Computed values

Np (neptunium) (P4/nmm), +2% (001) biaxial strain by v2-sregTM => electronic DOS in a window of about ±0.2 eV centered on the Fermi energy 2.344 states/eV per atom, average electron speed at the Fermi level 1.935 10⁵ m/s
wurtzite indium antimonide (P6₃mc), +2.4% strain along the [0001] axis, no transverse cell relaxation by HSE12s (remark: doubtful: the k-mesh, or the interpolation on it, may be too coarse) => total energy per atom referenced to zero strain 6.558 meV/atom, stress along the uniaxial loading direction (positive for tension) 2.531 GPa
SnMoSe₄ (C2/m) by hybrid DFT (HSE06) => electronic DOS in a window of about ±0.2 eV centered on the Fermi energy 0.433 states/eV per atom
Mg₂Y₂Rh₄SnSi₃ (C2/m), ordered, space group P1̄, 46% unlike pairs by vdW-DF2 => electronic DOS in a window of about ±0.4 eV centered on the Fermi energy 0.469 states/eV per atom
vacancy-ordered double perovskite rubidium hexachloroplatinate, -0.5% (001) biaxial strain by DFT (PBEsol) (remark: without LO-TO splitting) => highest-frequency Γ mode without LO–TO splitting 339 cm-1
Fe₃B (triiron boride) (Pnma), +1% (010) biaxial strain by DFT (r2SCAN) => magnetic moment 1.8 μB/atom
Pt₄GeTe₅ (R3̄m) by SOGGA (remark: doubtful: it includes the strain energy of another functional's geometry) => formation energy per atom -0.2 eV/atom
C₄H₆I₂N₂Zn (Cmcm), under an applied pressure of 4 GPa by HSE06+D3 => calculated E_gap 4.6 eV
MnRh₅Cu₂ (I4/mmm), +1.6% (100) biaxial strain by hybrid DFT (HSE06) => electronic DOS in a window of about ±0.2 eV centered on the Fermi energy 0.621 states/eV per atom, degree of spin polarisation around EF 28.05 %, max. atomic spin moment ms 4.269 μ_B, total energy per atom referenced to zero strain 4.653 meV/atom, ⟨σ∥⟩ (tension positive) 3.426 GPa
RhCu₅ (C2/m) by LAK => electronic DOS in a window of about ±0.2 eV centered on the Fermi energy 0.418 states/eV per atom
Sr₂Pd₄ZnGe₃ (P4̄m2), with the lattice vectors of Sr₂Pd₄ZnSi₃ by DFT (r2SCAN) => electronic DOS in a window of about ±0.2 eV centered on the Fermi energy 0.465 states/eV per atom
NiAgRh₅ (R3m) by PET-OMat-S (machine-learned potential) => formation energy per atom 0.1 eV/atom
CuTaVO₆ (P1̄), ordered, space group P1̄, 67% unlike pairs by DFT (PBEsol) (remark: not the ground state) => volume per atom 12 Å³/atom
Mo2NiCo (P4/mmm) by MACE-MPA-0 (machine-learned potential) => single-crystal elastic constant C44 128.3 GPa, νH 0.331
Au₂In₂Sb (P3̄m1) by vdW-DF3-opt1 (remark: doubtful) => electronic DOS in a window of about ±0.2 eV centered on the Fermi energy 0.388 states/eV per atom
Sr₄Pb₃O₁₀ (I4/mmm) by hybrid DFT (HSE06) => mass per unit volume 7.168 g/cm^3, mean nearest-neighbor separation 2.239 angstrom, cell parameter a 4.230 angstrom, c 29.32 angstrom, average Pb-site bond length (6 nearest neighbors) 2.114 angstrom
TiRuAl₂ (F4̄3m), (111)-plane biaxial strain: +2.25%, cell clamped out of plane by ωB97X => calculated E_gap 4.3 eV
RuCo₂NiGe₂ (P3m1) by HSE03 => magnetic moment 0.7 μB/atom
Ga₂S₃ (gallium(III) sulfide) (I4₁md), +2% strain applied along the [001] axis by hybrid DFT (HSE06) => calculated smallest direct gap 3.617 eV, total energy per atom referenced to zero strain 1.442 meV/atom, stress along the uniaxial loading direction (positive for tension) 1.026 GPa; vs measured: unstrained Ga2S3 (Cc): band gap = 3.2 eV
La₂PtNi₃ (R3̄m) by WC => electronic DOS in a window of about ±0.2 eV centered on the Fermi energy 0.577 states/eV per atom
PdSnSe₄ (C2/m), C2/m starting geometry by r2SCAN+rVV10 => bulk modulus K 44 GPa
Ti₂Bi (I4/mmm), under an applied pressure of 4 GPa by DFT (PBEsol) => electronic DOS in a window of about ±0.2 eV centered on the Fermi energy 1.165 states/eV per atom
La5P4S (Immm) by hybrid DFT (HSE06) => formation energy per atom -2.0 eV/atom
Au3Cu (P21/m) by DFT-LDA => electronic DOS in a window of about ±0.4 eV centered on the Fermi energy 0.285 states/eV per atom
P₃Se₃O₂ (I4/mmm) by r2SCAN+D3(BJ) => volume per atom 16 Å³/atom
Al₂SnGeO₇ (Cm) by hybrid DFT (HSE06) => calculated smallest direct gap 4.671 eV
Mg₄Sb₂S (I4/mmm) by r2SCAN+SOC => calculated smallest direct gap 0.739 eV
normal spinel magnesium orthostannate by TPSS => volume per atom 11 Å³/atom
SrMoF₆ (R3̄) by CHGNet 0.3.0 (machine-learned potential) (remark: without LO-TO splitting) => highest-frequency Γ mode without LO–TO splitting 669 cm-1
L10 CoPt (P4/mmm), +1.5% (001) biaxial strain by OFR2 => magnetic moment 1.2 μB/atom; vs measured: unstrained CoPt (P4/mmm): net moment = 1.2 μB/atom
Sn₃Ge₂SiN₈ (R3m) by GLLB-SC => calculated smallest direct gap 1.875 eV
Zr2V2SSe7 (P3m1) by r2SCAN+D3(BJ) => volume per atom 23 Å³/atom